hexagonal MoN4RuTi2 (P-6m2)
functional: r2SCAN-L
cell volume per atom: 10.0 Å³/atom

CoPdNi5 (Imm2)
functional: PET-OMat-S (machine-learned potential)
cell volume per atom: 11.5 Å³/atom

cubic La2SbSe (Fd-3m)
functional: PBEsol
cell volume per atom: 30.4 Å³/atom

triclinic silver(II) hexafluoroantimonate (AgSb2F12) (P-1)
functional: r2SCAN+D3(BJ)
cell volume per atom: 14.1 Å³/atom
observed: volume 14.65 Å³/atom (diffraction)

tetragonal MgPb4S3Se2 (I4/mmm)
functional: HSE06
cell volume per atom: 26.6 Å³/atom

trigonal diiron silicide (Fe2Si) (P-3m1), (0001) plane strained biaxially by -1%
functional: MACE-MPA-0 (machine-learned potential)
cell volume per atom: 10.8 Å³/atom

Co3Cu5 (Pmm2)
functional: r²SCAN
cell volume per atom: 11.2 Å³/atom

cubic Ir7Sn (Fm-3m)
functional: GFN1-xTB (tight binding)
cell volume per atom: 14.9 Å³/atom

tetragonal Be2STe (I-42d)
functional: PBEsol
cell volume per atom: 17.7 Å³/atom

Hf3Nb3Ru4Ir2 (P4/mmm)
functional: r2SCAN+rVV10
cell volume per atom: 16.3 Å³/atom

monoclinic cobalt phosphoselenide (CoPSe) (P2_1/c), under an applied pressure of 12 GPa
functional: PET-OMAD-S (machine-learned potential)
cell volume per atom: 13.5 Å³/atom

rhombohedral C2N2Ti3V (R-3m)
functional: PET-OMAD-S (machine-learned potential)
cell volume per atom: 9.3 Å³/atom

hexagonal germanium carbide (GeC) (P-6m2)
functional: PBEsol
cell volume per atom: 11.0 Å³/atom

triclinic C6H5FN2 (P-1), under an applied pressure of 1.5 GPa
functional: rVV10
cell volume per atom: 9.2 Å³/atom

tetragonal NO2PbSb (P4/mmm)
functional: CHGNet 0.3.0 (machine-learned potential)
cell volume per atom: 13.8 Å³/atom

rhombohedral lutetium oxyfluoride (LuOF) (R-3m)
functional: MACE-MPA-0 (machine-learned potential)
cell volume per atom: 12.4 Å³/atom

monoclinic BrKO3 (P2_1/m)
functional: PBEsol
cell volume per atom: 18.4 Å³/atom
observed: BrKO3 (R3m): volume 16.95 Å³/atom (diffraction)

cubic Cu7Pb (Fm-3m)
functional: r2SCAN+SOC
cell volume per atom: 13.2 Å³/atom

hexagonal Au3CuNi8 (P-6m2), under an applied pressure of 6 GPa
functional: EAM (force field)
cell volume per atom: 12.4 Å³/atom

monoclinic Se7Ta2TeZr2 (Pm)
functional: r2SCAN+D3(BJ)
cell volume per atom: 24.4 Å³/atom

NaBaZnBi (F-43m)
functional: r²SCAN
cell volume per atom: 32.6 Å³/atom

L12 Pt3Zr (Pm-3m)
functional: PBEsol
cell volume per atom: 15.9 Å³/atom
observed: volume 15.88 Å³/atom (diffraction)

monoclinic As3Ga2In3P2 (Cm)
functional: r²SCAN
cell volume per atom: 25.0 Å³/atom

Ag2SiS3 (P21/c), +1% uniaxial strain along [010]
functional: r²SCAN
cell volume per atom: 21.5 Å³/atom

RaCaScSbO6 (F-43m)
functional: LAK
cell volume per atom: 13.9 Å³/atom

PbHfS3 (R-3c)
functional: PBEsol
cell volume per atom: 22.7 Å³/atom
observed: PbHfS3 (Pnma): volume 23.40 Å³/atom (diffraction)

orthorhombic Ag2GeSTe2 (Cmc2_1), +1.6% [100] uniaxial strain
functional: PBEsol
cell volume per atom: 27.1 Å³/atom

Ge2Si11C (Imm2), at 3 GPa
functional: r²SCAN
cell volume per atom: 18.3 Å³/atom

alpha-Al4C4Si
functional: PET-OMAD-S+D3(BJ) (machine-learned potential)
cell volume per atom: 11.0 Å³/atom
observed: volume 11.20 Å³/atom (298 K, diffraction)

cubic Bi3In4SbSn4 (P-43m)
functional: r²SCAN
cell volume per atom: 33.3 Å³/atom

zincblende cadmium telluride (F-43m)
functional: LDA
cell volume per atom: 32.6 Å³/atom
observed: volume 34.01 Å³/atom (diffraction)

orthorhombic Mg2N4SiTi (Pmn2_1), (001) plane strained biaxially by +0.5%
functional: r²SCAN
cell volume per atom: 11.5 Å³/atom